Simulation summary

Within DFT-r2SCAN, Ba3Mg2In9 (Immm) is found to have a shear modulus of 21.1 GPa, a Young modulus of 53.6 GPa, a Poisson's ratio of 0.27, a D_calc of 6.06 g/cm^3, a bulk modulus of 37.7 GPa and an AU of 0.68.
Within r2SCAN+rVV10, monoclinic sodium holmium chloride (Na3HoCl6) (P21/c, no. 14) is found to have a shear modulus of 12.2 GPa, a Young modulus of 31.5 GPa, a Poisson's ratio of 0.29, a D_calc of 3.07 g/cm^3, a bulk modulus of 24.8 GPa and an AU of 0.42.
Within DFT-r2SCAN, hexagonal Y-Ag-Zn compound YAg2Zn3 (P6/mmm, no. 191) is found to have a shear modulus of 42.8 GPa, a Young modulus of 112 GPa, a Poisson's ratio of 0.30, a D_calc of 7.74 g/cm^3, a bulk modulus of 94.8 GPa and an AU of 0.14.
monoclinic Ag2Al2TeSe3 (C2, no. 5) was studied in r2SCAN+rVV10, where its shear modulus equals 16.2 GPa, its Young modulus equals 44.4 GPa, its Poisson's ratio equals 0.37, its D_calc equals 5.13 g/cm^3, its bulk modulus equals 57.3 GPa and its AU equals 0.76.
Within DFT-r2SCAN, NbAuAl (P63/mmc) is found to have a shear modulus of 76.0 GPa, a Young modulus of 198 GPa, a Poisson's ratio of 0.30, a D_calc of 10.5 g/cm^3, a bulk modulus of 163 GPa and an AU of 0.04.
Within r2SCAN+rVV10, triclinic C28H18N4O8Zn2 (P-1, no. 2) is found to have a shear modulus of 6.3 GPa, a Young modulus of 17.2 GPa, a Poisson's ratio of 0.36, a D_calc of 1.84 g/cm^3, a bulk modulus of 13.6 GPa and an AU of 12.
Within DFT-r2SCAN, orthorhombic tantalum nickel phosphide (TaNiP) (Pnma, no. 62) is found to have a shear modulus of 105 GPa, a Young modulus of 277 GPa, a Poisson's ratio of 0.31, a D_calc of 11.8 g/cm^3, a bulk modulus of 247 GPa and an AU of 0.14.
orthorhombic indium oxide (Pbca, no. 61) was studied in DFT-r2SCAN, where its shear modulus equals 71.8 GPa, its Young modulus equals 190 GPa, its Poisson's ratio equals 0.32, its D_calc equals 7.36 g/cm^3, its bulk modulus equals 176 GPa and its AU equals 0.08. Measurements on it find a bulk modulus of 189 GPa (powder, synchrotron XRD in a diamond anvil cell). Measurements on In2O3 (cubic, Ia-3) find a density of 7.18 g/cm³ (298 K). Measurements on In2O3 (phase not stated) find a Young's modulus of 160.03 GPa (film, 298 K, crystallised by plasma bombardment at -800 V bias, on glass, 30 nm indentation depth, nanoindentation).
Within r2SCAN+rVV10, orthorhombic ordered InAs0.25P0.75 (Amm2, no. 38) is found to have a shear modulus of 32.5 GPa, a Young modulus of 84.0 GPa, a Poisson's ratio of 0.29, a D_calc of 4.98 g/cm^3, a bulk modulus of 67.9 GPa and an AU of 0.69.
Within r2SCAN+rVV10, monoclinic Y5Te5S2 (C2/m, no. 12) is found to have a shear modulus of 30.1 GPa, a Young modulus of 77.9 GPa, a Poisson's ratio of 0.29, a D_calc of 5.50 g/cm^3, a bulk modulus of 63.2 GPa and an AU of 0.53.
Within DFT-r2SCAN, tetragonal lanthanum rhodium indium germanide (La2Rh4InGe3) (P-4m2, no. 115) is found to have a shear modulus of 37.6 GPa, a Young modulus of 103 GPa, a Poisson's ratio of 0.37, a D_calc of 8.80 g/cm^3, a bulk modulus of 133 GPa and an AU of 0.24.
Within DFT-r2SCAN, Li2W2O7 (P-1) is found to have a shear modulus of 29.8 GPa, a Young modulus of 77.3 GPa, a Poisson's ratio of 0.30, a D_calc of 6.03 g/cm^3, a bulk modulus of 61.9 GPa and an AU of 1.6.